Computed values

crystal & symmetry & system & measured & functional & result \\
\hline
BN & F-43m & at 8 GPa & BN (zincblende, F-43m) at ambient pressure: band gap 6.4 eV (300 K, indirect) & PBE & theoretical band gap 4.50 eV \\
W2Si3 & I4/mmm & - & - & r²SCAN & theoretical band gap 0.00 eV \\
WC-type TaN & - & +1.5% uniaxial strain along [0001] & unstrained TaN (P-6m2): volume 10.78 Å³/atom (diffraction) & r2SCAN+SOC & volume 10.9 Å³/atom \\
CaSSe4 & Cmcm & - & - & PBEsol & energy of formation -0.47 eV/atom \\